Calculated properties

Formula, Symmetry, System, Functional, Average volume per atom [Å³/atom], experimental value
Ga2SeS, P-6m2, -, PBE+D3(BJ), 23.0, -
cubic SrTiO3, Pm-3m, at 8 GPa, DFT-PBEsol, 11.3, SrTiO3 (Pm-3m) at ambient pressure: volume 11.91 Å³/atom (diffraction)